Computed values

Calculations on MgAl2SiP4 (space group I-4) (temperature: 300) with r²SCAN yield a κ_L along c at 300 K (r2SCAN-BTE) of 40.24 W/(m K). With r²SCAN, we obtain for LiPd2Be13B2(10-10) (space group P-6m2) a γ_surf of 1.85 J m⁻². Calculations on YTa2O6(110) (space group Pmc21) with r²SCAN yield a vacuum work function of 3.24 eV. Calculations on BeSeO4 (space group C2221) with a fit to the RPA's screening (on r2SCAN's bands) yield an inverse screening length of 1.41 Å⁻¹. With DD-r2SCANH with spin-orbit coupling, we obtain for MgTe (space group F-43m) a calculated band gap E_g of 3.86 eV. Experimentally, MgTe (F-43m) has a band gap of 3.6 eV. Calculations on MoB4(10-11) (space group R-3m) with r2SCAN+rVV10 yield a vacuum work function of 5.66 eV. With r²SCAN, we obtain for Li4SiSb3 (space group Im-3m) a volume per atom of 19.6 Å³ per atom. With Meep, on r2SCAN, we obtain for Hf2SnO2 (space group I4/mmm) an extinction ratio of the wire-grid polariser at a wavelength of 365 nm of 32.0 dB and a WGP transmission T (λ = 365 nm) of 64 %. Calculations on Cs2Ge2Te5(010) (space group C2/c) with r2SCAN+rVV10 yield a γ_surf of 0.18 J m⁻². Calculations on Y2Hg9Ge4F24 (space group P-3) with r2SCAN+D4 yield a CIELAB yellow-blue coordinate b* of -8, a minimum plasma energy over polarizations of 0.00 eV, an ω_p,mid/ω_p,max (principal values) of 1, a planar-surface α_s of 73 %, a −ε_1/ε_2 at 633 nm of 0.00 and a 633 nm reflectivity of 22 %. Calculations on B2O3 (space group Pbcn) with a fit to the RPA's screening (on r2SCAN's bands) yield an inverse screening length of 1.57 Å⁻¹. Calculations on CuNb2HS4 (space group Pmma) with r²SCAN yield a crystal density of 4.38 g/cm^3, a ΔE vs. competing phases of 48 meV per atom and an E_coh per atom of 4.81 eV atom⁻¹. Calculations on SiP4Se2 (space group P-1) with r2SCAN+rVV10 yield a calculated band gap E_g of 0.79 eV. Calculations on TaOBr3 (space group I4/mmm) with r²SCAN yield a net magnetization of 0.00 μB/atom. Calculations on ZnB2Se4 (space group I-42m) with G0W0@r2SCAN (with r2SCAN's spin-orbit coupling added) yield a calculated min. direct gap (G0W0, incl. SOC) of 2.30 eV and a lowest direct bandgap relative to the fundamental bandgap (one-shot GW with spin-orbit interaction) of 0.00 eV. Calculations on W2Si3As3Se4 (space group P-6) with r2SCAN+D4 yield a crystal density of 6.01 g/cm^3 and a ΔE vs. competing phases of 46 meV per atom.